Calculated properties

SevenNet-0 (machine-learned potential) predicts that Pt2Co5NiGe4 (Fmm2, orthorhombic) has a minimum optical phonon frequency ω_min at the Γ point (imaginary modes negative) of 38.22 cm-1. evGW0@r2SCAN predicts that Li3Sr3P2Sb (P-62m, hexagonal) has a calculated minimum direct band gap of 2.203 eV. DFT-PBEsol predicts that Sc4In2YN7 (R3m, rhombohedral) has a minimum optical phonon frequency ω_min at the Γ point (imaginary modes negative) of 67.21 cm-1, a direction-averaged optical dielectric constant of 9.858, a direction-averaged lattice contribution to the thermal conductivity at 300 K of 9.774 W/m-K, a κ_lat ⊥ c at 300 K of 11.15 W/m-K, a phonon thermal conductivity along the c-axis at 300 K of 7.021 W/m-K and an average lattice thermal conductivity of the isotopically pure crystal at 300 K of 9.780 W/m-K. When LiI (P63mc) is measured, the optical gap is 6.12 eV (film, exciton spectrum). r2SCANh predicts that wurtzite LiI has a calculated minimum direct band gap of 5.635 eV. DFT-HSE06 predicts that Ga2AlB2P5 (R3m, rhombohedral) has a calculated minimum direct band gap of 1.616 eV and a reciprocal of the direction-averaged inverse hole effective mass of 0.301 m_e. DFT-r2SCAN gives SrRu2O6 (P-31m, trigonal) a V/N of 14 Å3/atom. DFT-PBEsol predicts that ordered Zn0.75Hg0.25S0.75Te0.25 (Pmm2, orthorhombic) has a V/N of 23 Å3/atom. DFT (LDA) gives BaTiN2 (P4/nmm, tetragonal) a ΔHf of -1.6 eV/atom. HISS gives NbW4 (I4/m, tetragonal) a V/N of 16 Å3/atom. DFT-PBEsol predicts that Pb5CdS6 (C2/m, monoclinic) (remark: doubtful) has a conduction-band effective mass of 0.20 m_e. GFN1-xTB (tight binding) gives lonsdaleite Si (+0.5% uniaxial deformation along [0001]) a minimum optical phonon frequency ω_min at the Γ point (imaginary modes negative) of 91.23 cm-1. DFT (LDA) gives HfRhPtZn (I-4m2, tetragonal) a near-Fermi-level density of states (DOS, window half-width ≈ 0.2 eV) of 0.282 states/eV per atom and an average vF of 7.429 10⁵ m/s. DFT-PBEsol predicts that CoPt3 (C2/m) has a calculated band gap of 0.0 eV. DFT-PBEsol gives ScIn5N6 (P3m1) (remark: without LO-TO splitting) a highest Γ-point phonon frequency of 626 cm-1. LC-ωPBE gives CaFCl (R-3m, rhombohedral) a calculated band gap of 12.6 eV. N12 gives Ga2SSe2 (I41md, tetragonal) (remark: doubtful: it includes the strain energy of another functional's geometry) a ΔHf of -0.6 eV/atom. DFT-HSE06 predicts that Ru2Al3 (I4/mmm) (+1.12% shear strain between [100] and [001]) has a near-Fermi-level density of states (DOS, window half-width ≈ 0.2 eV) of 0.182 states/eV per atom, a ΔE vs. the undeformed cell of 0.590 meV/atom and a shear stress of 1.295 GPa. PET-OMAD-S (machine-learned potential) predicts that NiCu3Ag2 (P-3m1, trigonal) (remark: without LO-TO splitting) has a highest Γ-point phonon frequency of 273 cm-1. DFT-PBEsol gives CdMgZnS3 (Cc, monoclinic) a bulk modulus B0 of 65 GPa. PET-OMAD-S (machine-learned potential) predicts that ScGaAl2N4 (Pmm2) has a minimum optical phonon frequency ω_min at the Γ point (imaginary modes negative) of 147.8 cm-1. DFT-r2SCAN gives ordered K0.5Rb0.5CaAs0.5Sb0.5 (P4mm, tetragonal) a conduction-band effective mass of 0.27 m_e. rev-vdW-DF2 predicts that RhAuCuZn (Pmmm) has a near-Fermi-level density of states (DOS, window half-width ≈ 0.2 eV) of 0.558 states/eV per atom and an average vF of 4.243 10⁵ m/s. DFT-PBEsol predicts that BaMg2Cu (R3m, rhombohedral) has a ρ0λ averaged over transport directions of 15.13 10⁻¹⁶ Ω m², a basal-plane ρλ of 12.61 10⁻¹⁶ Ω m², a ρλ along the c-axis of 25.21 10⁻¹⁶ Ω m², a Hill-averaged Poisson ratio of 0.311, a longitudinal sound velocity vl (polycrystalline) of 3.389 km s⁻¹ and a transverse acoustic velocity vT in polycrystalline form of 1.773 km s⁻¹. DFT (LDA) predicts that Mg3InN (Pm-3m, cubic) has a minimum optical phonon frequency ω_min at the Γ point (imaginary modes negative) of 154.4 cm-1.